HSE12 predicts that As1 Bi1 Ga2 in R3m, no. 160 (on the lattice of Ga2AsSb) has a calculated E_gap of 0.00 eV. r2SCAN+D3(BJ) gives B1 S1 in Fmm2, no. 42 (remark: without LO-TO splitting) a top zone-centre optical mode of 1016 cm-1. As measured, B1 S1 (rhombohedral, gamma-GaS type, R-3m) has a highest zone-centre phonon of 1047 cm⁻¹ (powder, 300 K, Raman spectroscopy). r²SCAN predicts that Al3 Ca3 Cu1 Si2 in P-62m, no. 189 has a near-Fermi-level density of states (DOS, window half-width ≈ 0.2 eV) of 0.214 states/eV per atom. HSE predicts that H1 K1 Sn1 in Ama2, no. 40 (-1% biaxial strain in the (001) plane) has a maximum first-shell bond length around tin of 1.802 Å and a strain perpendicular to the (001) plane of 1.015 %.